Calculated properties

[GFN1-xTB (tight binding)] Pb8SSe7 (space group Amm2), +2% uniaxial strain along [100]: E(ε) − E(0) = 8.560 meV/atom, stress along the uniaxial loading direction (positive for tension) = 5.099 GPa
[PBE] La-V-Zn-Ga compound La₂V₂ZnGa₈ (space group I4/mmm): mean atomic volume = 19.8 Å^3/atom
[HSE06@PBE] CdHgIn₂Al₂O₈ (space group Pm): calculated E_g = 1.88 eV
[SevenNet-0 (machine-learned potential)] lanthanum yttrium copper oxide LaYCu₂O₄ (space group C2/m) (remark: without LO-TO splitting): top zone-centre optical mode = 677 cm^-1
[PBE] bismuth telluride Bi₂Te₃, free-standing 2D crystal, +0.75% biaxial strain in its plane: calculated minimum direct energy gap = 1.204 eV
[PBEsol] Mo-Ru-Co compound Mo₂RuCo (space group P4/mmm): B_0 = 291 GPa
[HSE06@PBE] thallium bromide TlBr, free-standing 2D crystal: calculated E_g = 3.79 eV
[PBEsol] GaAlNSb (space group P3m1) (remark: doubtful: it includes the strain energy of another functional's geometry): formation enthalpy = -0.14 eV/atom
[PET-OMAD-S (machine-learned potential)] BiSb (space group R3m): mean atomic volume = 32.3 Å^3/atom
[PBE] NaLaHf2O6 (space group P4/mmm), at 6 GPa (remark: doubtful): electron band mass = 1.17 m_0
[PBEsol] ordered Ni₃Ge₀.₅Si₀.₅ (space group P4/mmm), -1.2% biaxial strain in the (001) plane: out-of-plane strain normal to (001) = 1.262 %
[SevenNet-l3i5 (machine-learned potential)] hafnium tantalum carbide HfTa₂C₃ (space group Immm), +2.25% biaxial strain in the (001) plane: E(ε) − E(0) = 19.23 meV/atom, mean biaxial stress (tension positive) = 11.49 GPa
[PBE] Ca-Ni-Ag compound CaNi₂Ag (space group I4₁/amd): unit-cell edge length a = 4.100 angstrom, c-axis length = 34.48 angstrom
[PBE] rock-salt NbC (space group Fm-3m): density = 7.736 g/cm³, average distance from each atom to its closest neighbor = 2.241 angstrom, unit-cell edge length a = 4.483 angstrom, average distance from the C site to its 6 nearest neighbors = 2.241 angstrom; vs experiment: density = 7.82 g/cm³ (face-centred cubic), a = 4.47 Å (298 K)
[PBEsol] strontium hafnium iron oxide Sr₂HfFeO₆ (space group Fm3̄m): net magnetization = 0.20 μB per atom
[WC] zirconium tungsten nitride ZrWN₂ (space group P3̄m1): calculated E_g = 0.00 eV
[r2SCAN] wurtzite BeO (space group P63mc) (remark: doubtful: it includes the strain energy of another functional's geometry): formation enthalpy = -2.93 eV/atom; vs experiment: formation enthalpy = -610.9 kJ/mol (298 K)
[vdW-DF-cx] InAl₃B₂N₆ (space group P3m1): calculated minimum direct energy gap = 1.090 eV
[PBE+D3(BJ)] WSSe (space group Pm), -1.2% biaxial strain in the (001) plane (remark: doubtful): static dielectric constant = 12.5
[PBE+D4] ordered Mg₀.₅Zn₀.₅O (space group P4̄m2), +2% biaxial strain in the (001) plane: E(ε) − E(0) = 2.383 meV/atom, mean biaxial stress (tension positive) = 1.502 GPa
[PBEsol] rock-salt CrN (space group Fm-3m) (remark: not the ground state): mean atomic volume = 8.3 Å^3/atom; vs experiment: volume = 8.92 Å³/atom (diffraction)
[PW91] PbHg₃Se₂Te₂ (space group Cm): calculated minimum direct energy gap = 0.482 eV
[LAK] tin zinc selenide SnZn₃Se₄ (space group P4/mmm), on the lattice of SnZn3S4 (remark: doubtful): D(E) averaged from about 0.2 eV below to about 0.2 eV above E_F = 0.183 states/eV per atom
[PBEsol] tantalum vanadium oxide TaVO₅ (space group P2₁/m), +2.25% shear strain between [100] and [010]: hole conductivity effective mass (directional harmonic mean) = 2.536 m_0, E(ε) − E(0) = 0.945 meV/atom, shear component of the stress tensor = 1.099 GPa
[LDA] rutile NbO₂: D(E) averaged from about 0.2 eV below to about 0.2 eV above E_F = 0.496 states/eV per atom
[rSCAN] Hf6VSiC4 (space group P-6m2): net magnetization = 0.12 μB per atom
[r2SCAN] Zr-Ag compound ZrAg (space group Pm3̄m): D(E) averaged from about 0.2 eV below to about 0.2 eV above E_F = 1.552 states/eV per atom, avg. Fermi velocity v_F = 2.795 10⁵ m/s, energy per atom referenced to the P4/nmm structure = 186.1 meV/atom
[r2SCAN] V2Co2O3F9 (space group C2): calculated lowest unoccupied minus highest occupied band energy on the Brillouin-zone sampling grid (can exceed the band gap, 0 if smaller than 0.1 eV) = 0.00 eV
[r2SCAN+rVV10] NiAs-type MoN: mean atomic volume = 9.9 Å^3/atom; vs experiment: MoN (P63mc): volume = 10.01 Å³/atom (diffraction)
[PBE] molybdenum chromium silicide MoCr₂Si₆ (space group C222), +1% biaxial strain in the (001) plane, other dimensions held: calculated E_g = 0.22 eV
[PBE] ZrTi2NiSi4 (space group Pm) (remark: doubtful: the average over energy may be far from the value at the Fermi level itself, and can even change the other way): D(E) averaged from about 0.2 eV below to about 0.2 eV above E_F = 0.577 states/eV per atom
[PBE+D3(BJ)] titanium chloride TiCl₃ (space group P3̄1m), on the lattice of ZrCl3: net magnetization = 0.25 μB per atom